Calculated properties

CoHfF6 (P312) / r²SCAN+U / shear modulus: 28.9 GPa / Young's modulus: 71 GPa
monoclinic NaTlAg₂F₆ (P2₁/c) / r²SCAN+rVV10 / shear modulus: 15 GPa / Young's modulus: 41 GPa
Sc5Tl3 (P63/mcm) / PBE / volume: 24.3 Å³ per atom
Zr3Ti2Pt3 (P63/mcm) / r2SCAN / computed band gap: 0.00 eV
monoclinic Cd₄GeS₆ (Cc) / r²SCANh / volume: 23.8 Å³ per atom [measured: volume 23.06 Å³/atom (293 K, diffraction)]
cubic K₄Na₅Li₃Bi₄ (P4̄3m) / PBE / volume: 29.2 Å³ per atom
monoclinic AgNi₂F₆ (P2₁/c) / r²SCAN+U / largest atomic moment: 1.72 μB / magnetisation: 0.00 T / lead of parallel spins over the best other order: -33 meV per magnetic atom
orthorhombic ZnVO₃ (Cmcm) / PBEsol / net moment: 0.00 μB per atom
triclinic Mn₃O₇ (P1̄) / r²SCAN+U (remark: the magnetic order is undecided) / largest atomic moment: 2.58 μB / magnetisation: 0.10 T / lead of parallel spins over the best other order: -3 meV per magnetic atom
orthorhombic PtSi (Pnma) / PBE / volume: 15.4 Å³ per atom [measured: volume 14.79 Å³/atom (diffraction)]
triclinic Hg₃AlCl₄ (P1̄) / r²SCAN+D4 / density: 5.87 g/cm³ / energy above competing phases: 2 meV/atom
LuZr2Ga3 (Cmcm) / r2SCAN / energy of formation: -0.69 eV per atom